First-principles data

Task: estimate the HSE06, changed by as much as spin-orbit coupling changes the semilocal one result for NaCl-type KI (geometry optimized at the r²SCAN+rVV10 level).
Answer: theoretical band gap 4.72 eV
Experiment gives KI (Fm-3m) a band gap of 6.17 eV.

Task: estimate the evGW0 result for cotunnite (PbCl2) (Pnma) (geometry optimized at the r²SCAN+rVV10 level).
Answer: theoretical band gap 5.82 eV
In experiments on it, the band gap is 4.86 eV (probably a direct gap, at an unstated temperature, from optical spectra, on microcrystals embedded in NaCl).

Task: estimate the optB86b-vdW result for Bi2CdS4 (C2/m).
Answer: theoretical band gap 1.27 eV

Task: estimate the G0W0@HSE06 result for In(OH)3 (R-3) (with r2SCAN cell and atomic positions).
Answer: theoretical band gap 6.13 eV
In experiments on In(OH)3 (Im-3), the band gap is 5.15 eV.